Computed values

formula	symmetry	system	theory	volume [Å³/atom]	experiment
LiI (lithium iodide)	No. 164	uniaxial [1-100] strain of -0.5%	vdW-DF2	34.5	unstrained LiI (Fm-3m): volume 27.00 Å³/atom (diffraction)
Sc2Pd2HgAu intermetallic	No. 38	-	DFT-PBEsol	17.5	-
rutile O2Sn	-	-3% (110) biaxial strain	PET-OMat-S+D3(BJ) (machine-learned potential)	11.8	unstrained O2Sn (P42/mnm): volume 11.91 Å³/atom (diffraction)
RbK2LaCl6 (rubidium potassium lanthanum chloride)	No. 146	-	MS0	36.2	-
beta-SiZr	No. 63	uniaxial [010] strain of +2.4%	DFT-r2SCAN	17.9	unstrained SiZr (Cmcm): volume 17.49 Å³/atom (diffraction)
Mg2NF	I41/amd	at 10 GPa	DFT-r2SCAN	10.0	Mg2NF (I41/amd) at ambient pressure: volume 11.00 Å³/atom (diffraction)
KNaNb2O6	Pm	-1.5% biaxial strain in the (001) plane	DFT-r2SCAN	12.6	-
zinc blende GaN	No. 216	-	DFT-PBEsol	11.4	GaN (P63mc): volume 11.52 Å³/atom (diffraction)
MgCdZnS3 (magnesium cadmium zinc sulfide)	No. 156	-	MACE-MPA-0 (machine-learned potential)	23.2	-
Sn2SeS	I41/amd	-	AM05	25.8	-
Ti3NbPd8 intermetallic	No. 71	-	DFT-PBEsol	15.1	-
C2PbSi8Sn	No. 1	-	DFT-r2SCAN	18.3	-
MnP-type PW	-	uniaxial [100] strain of -2%	DFT-PBEsol	14.2	unstrained PW (Pnma): volume 14.39 Å³/atom (diffraction)
HfO4Si	No. 141	-	DFT-r2SCAN	10.7	volume 10.73 Å³/atom (diffraction)
TlPbI3 (thallium lead iodide)	No. 148	-	PET-OMat-S (machine-learned potential)	48.6	TlPbI3 (Cmcm): volume 40.81 Å³/atom (diffraction)
ordered KCsS0.5Se0.5	No. 99	-	DFT-HSE06	40.6	-
GaAs (gallium arsenide)	No. 194	-	PET-OMAD-S (machine-learned potential)	19.0	GaAs (F-43m): volume 22.59 Å³/atom (diffraction)
HgAs2 (mercury arsenide)	No. 69	-	LAK	30.6	-
CsCaBr2Cl	Cmmm	-	DFT-PBEsol	33.8	-
CdAg5 intermetallic	No. 216	-	DFT-PBEsol	18.3	-
Se	C2/m	-	DFT (LDA)	26.6	Se (P21/c): volume 28.47 Å³/atom (173 K, diffraction)
Ba2ZnGa intermetallic	No. 123	-	LAK	36.4	-
Bi3S3O2	I4/mmm	-3% uniaxial strain along [100]	rVV10	21.4	unstrained Bi3S3O2 (I4/mmm): volume 20.31 Å³/atom (diffraction)
ordered Na0.5Rb0.5SrCl3	No. 146	-	PET-OMAD-S (machine-learned potential)	31.3	-